{"formula": "hexagonal HfC", "sg": "P6_3mc", "xc": "TPSS", "theoretical bandgap energy [eV]": 0.00}
{"formula": "tetragonal AgCuIn", "sg": "I4mm", "case": "+0.5% uniaxial deformation along [001]", "xc": "DFT-PBE", "DOS within ~0.2 eV of E_F [states/eV per atom]": 0.254, "Fermi velocity averaged over the Fermi surface [10⁵ m/s]": 11.83}
{"formula": "hexagonal WPb2", "sg": "P6_222", "case": "at 0.5 GPa", "xc": "DFT-PBE", "cell length a [Å]": 5.558, "lattice parameter c [Å]": 7.623, "D_calc [g cm⁻³]": 14.61, "average nearest-neighbour interatomic distance [Å]": 2.992, "shortest center-to-vertex distance in the W coordination polyhedron [Å]": 2.992, "distance from W to its farthest first-shell neighbor [Å]": 3.235}
{"formula": "trigonal Pb6Se5Te", "sg": "P3m1", "xc": "SevenNet-0 (machine-learned potential)", "atomic volume [Å3/atom]": 38.6}
{"formula": "rhombohedral YZnFeO4", "sg": "R3m", "xc": "PET-OMat-S (machine-learned potential)", "remark": "without LO-TO splitting", "highest Γ-point phonon frequency [cm⁻¹]": 627}
{"formula": "zinc-blende GaAs", "sg": "F-43m", "xc": "DFT-PBE", "formation energy from the elements [eV atom⁻¹]": -0.35, "measured": "formation enthalpy = -17 kcal/mol (298 K)"}
{"formula": "NaInO2", "sg": "R-3m", "case": "+0.8% biaxial strain in the (0001) plane", "xc": "DFT-PBEsol", "effective mass of electrons [m_e]": 0.27}
{"formula": "A-type Sc2O3", "xc": "DFT-PBE", "theoretical bandgap energy [eV]": 3.42, "measured": "Sc2O3 (cubic, Ia-3): band gap = 6.0 eV"}
{"formula": "cubic Nb3Co8NiGa4", "sg": "Pm-3m", "xc": "DFT-PBE", "net magnetization [μB/atom]": 0.48}
{"formula": "tetragonal ordered Cs0.5Li0.5PbCl3", "sg": "P4/mmm", "case": "at 6 GPa", "xc": "DFT-PBE", "volume change [%]": -18.84}
{"formula": "tetragonal Fe2Ni", "sg": "I4/mmm", "case": "(001)-plane biaxial strain: +1.6%, cell clamped out of plane", "xc": "DFT-PBE", "average nearest-neighbour interatomic distance [Å]": 2.529, "shortest center-to-vertex distance in the Fe coordination polyhedron [Å]": 2.529, "distance from Fe to its farthest first-shell neighbor [Å]": 2.638}
{"formula": "rhombohedral ordered In0.5Ga0.5P0.5Sb0.5", "sg": "R3m", "xc": "DFT-PBEsol", "cell length a [Å]": 4.213, "lattice parameter c [Å]": 21.13, "D_calc [g cm⁻³]": 5.174, "average nearest-neighbour interatomic distance [Å]": 2.552, "shortest center-to-vertex distance in the In coordination polyhedron [Å]": 2.533, "distance from In to its farthest first-shell neighbor [Å]": 2.726}
{"formula": "W2Mo2S3Se5", "sg": "P3m1", "case": "-3% biaxial strain in the (0001) plane", "xc": "GLLB-SC", "effective mass of electrons [m_e]": 0.48}
{"formula": "half-Heusler TiCoSb", "case": "at 6 GPa", "xc": "DFT-r2SCAN", "atomic volume [Å3/atom]": 16.1}
{"formula": "GeSnO4", "sg": "P-3m1", "case": "at 2 GPa", "xc": "DFT-PBE", "atomic volume [Å3/atom]": 24.7}
{"formula": "wurtzite AlAs", "sg": "P6_3mc", "case": "+1.5% uniaxial deformation along [1-100]", "xc": "DFT-PBE", "remark": "without LO-TO splitting", "highest Γ-point phonon frequency [cm⁻¹]": 348, "measured": "unstrained AlAs (zinc blende, F-43m): highest zone-centre phonon = 363 cm⁻¹ (Raman)"}